Calculated properties

trigonal GaIn2As3 in No. 156 was studied in GGA-PBEsol, where its density equals 5.489 g/cm3, its mean nearest-neighbour (NN) spacing equals 2.544 Å, its cell length a equals 4.210 Å, its unit-cell edge length c equals 20.66 Å and its mean distance d_avg of the 4 nearest atoms from the In site equals 2.613 Å. tetragonal LaCo2Ge2 in No. 139 was studied in GGA-PBEsol, where its density equals 8.098 g/cm3, its mean nearest-neighbour (NN) spacing equals 2.491 Å, its cell length a equals 4.001 Å, its unit-cell edge length c equals 10.30 Å and its mean distance d_avg of the 4 nearest atoms from the Co site equals 2.325 Å. Experiment gives it a = 4.11, c = 10.26 Å (powder X-ray diffraction). cubic In3AlP4 in No. 215 (ε_biax = +2.4% in the (001) plane) was studied in r²SCAN, where its density equals 4.142 g/cm3, its mean nearest-neighbour (NN) spacing equals 2.471 Å, its minimum distance from P to its nearest neighbors equals 2.413 Å, its first-shell P bond distance (max.) equals 2.570 Å and its (001) out-of-plane strain equals -2.625 %. Within GGA-PBE, rhombohedral In4PAs3 in No. 160 is found to have a density of 5.149 g/cm3, a mean nearest-neighbour (NN) spacing of 2.641 Å, a cell length a of 4.338 Å, a unit-cell edge length c of 42.46 Å and a mean distance d_avg of the 4 nearest atoms from the In site of 2.656 Å.